DFT results

DFT (PBEsol) run on rhombohedral Mn2Te3 [R-3c] (remark: doubtful) finished: lattice parameter c = 17.21 Å, average nearest-neighbor distance = 2.636 Å, shortest Te–neighbor distance in the first coordination shell = 2.636 Å
DFT (PBEsol) run on rhombohedral Pb4S3Se [R-3m], -4.5% (0001) biaxial strain finished: E_strain = 27.99 meV/atom, half-trace of the in-plane stress tensor (compression negative) = -3.799 GPa
DFT (PBEsol) run on WC-type NTa, -2% (0001) biaxial strain finished: unit-cell parameter a = 2.865 Å, lattice parameter c = 2.894 Å, density = 15.74 g/cc, average nearest-neighbor distance = 2.198 Å, shortest N–neighbor distance in the first coordination shell = 2.198 Å, distance from nitrogen to the furthest atom in its first coordination sphere = 2.198 Å [measured: unstrained NTa (P-6m2): a = 2.938, c = 2.883 Å (diffraction); unstrained NTa (phase not stated): density = 14.4 g/cm³]
rev-vdW-DF2 run on beta-H2NiO2, initially C2/m finished: compression modulus = 65 GPa [measured: bulk modulus = 88 GPa]
DFT (PBEsol) run on CaH2O2, freestanding sheet finished: IP = 4.8 eV
DFT (PBE) run on rhombohedral N2SrZr [R-3m], -0.8% (0001) biaxial strain finished: atomic volume = 15 Å³ per atom
PBE+U run on SrPbTi2O6 [Imm2], -1.5% uniaxial strain along [001] (remark: doubtful) finished: hole eff. mass (directional harmonic avg.) = 1.388 m_e
DFT-LDA run on cubic Cl6K2Te, under 1 GPa finished: theoretical minimum direct band gap = 2.388 eV
DFT (PBE) run on tetragonal F7Rb3Ti [P4/mbm], +1% (001) biaxial strain finished: unit-cell parameter a = 8.380 Å, lattice parameter c = 5.995 Å, density = 3.449 g/cc, average nearest-neighbor distance = 2.264 Å, shortest Rb–neighbor distance in the first coordination shell = 2.833 Å, distance from rubidium to the furthest atom in its first coordination sphere = 3.150 Å [measured: unstrained F7Rb3Ti (P4/mbm): a = 8.202, c = 5.979 Å (diffraction); unstrained F7Rb3Ti (phase not stated): density = 3.63 g/cm³]
PET-OMAD-S (machine-learned potential) run on rhombohedral AsIn2P [R3m] finished: atomic volume = 27 Å³ per atom
DFT (PBEsol) run on Sn3Ge3N8 [P-6] (remark: without LO-TO splitting) finished: maximum zone-center phonon frequency (no LO-TO splitting) = 842 cm^-1
SCAN run on rhombohedral Ag3AsSe3 [R3c] finished: hole eff. mass (directional harmonic avg.) = 0.469 m_e
DFT (r2SCAN) run on SiGe [Ama2], +1.6% uniaxial strain along [100] finished: unit-cell parameter a = 3.987 Å, b-axis length = 11.03 Å, lattice parameter c = 7.841 Å, density = 3.881 g/cc, average nearest-neighbor distance = 2.383 Å, shortest Si–neighbor distance in the first coordination shell = 2.365 Å
DFT (PBE) run on Au3Ga3Sb2 [Pmm2] finished: theoretical band gap = 0.0 eV
DFT-LDA run on monoclinic S2Se2TaTi [C2/m], -1.5% (100) biaxial strain finished: electronic DOS in a window of about ±0.2 eV centered on the Fermi energy = 0.419 states/eV per atom
DFT (PBEsol) run on trigonal As2MnNb [P-3m1], +2% biaxial (0001) strain at constant perpendicular cell length finished: electronic DOS in a window of about ±0.2 eV centered on the Fermi energy = 0.696 states/eV per atom, average v_F = 3.015 10⁵ m/s, spin polarization ratio near the Fermi energy = -25.79 %, largest local spin magnetic moment μ_spin = 2.385 μ_B, E_strain = 9.963 meV/atom, half-trace of the in-plane stress tensor (compression negative) = 4.701 GPa
DFT (r2SCAN) run on Na2Ni3VO8 [Pc] finished: largest local spin magnetic moment μ_spin = 0.880 μ_B
DFT (r2SCAN) run on trigonal Al3GaN4 [P3m1] finished: hole eff. mass (directional harmonic avg.) = 0.731 m_e
PBE+D3(BJ) run on Ga2TeSe [P-6m2], -3% biaxial strain in the (0001) plane finished: electron effective mass m* = 0.28 m_e
DFT (PBEsol) run on tetragonal Ag2As2Sr [P4/nmm] finished: ΔE_f = -0.5 eV per atom
HSE06@PBE run on orthorhombic Mo3Te8W [Pmm2] finished: theoretical band gap = 1.1 eV
DFT (PBE) run on beta-Ga2O3 [C2/m], +3% biaxial strain in the (001) plane finished: unit-cell parameter a = 12.84 Å, b-axis length = 3.180 Å, lattice parameter c = 5.807 Å, density = 5.416 g/cc, average nearest-neighbor distance = 1.904 Å, shortest Ga–neighbor distance in the first coordination shell = 1.864 Å [measured: Ga2O3 (beta (monoclinic), C2/m): a = 12.214, b = 3.037, c = 5.798 Å (on the paper's own axes); unstrained Ga2O3 (β, C2/m): density = 5.88 g/cm³ (X-ray density)]
rev-vdW-DF2 run on trigonal MoSTe3W [P3m1], -2.4% (0001) biaxial strain finished: ε_⊥ (normal to the (0001) plane) = 1.207 %
DFT (PBEsol) run on Te2W, freestanding sheet finished: CBM depth below vacuum = 3.5 eV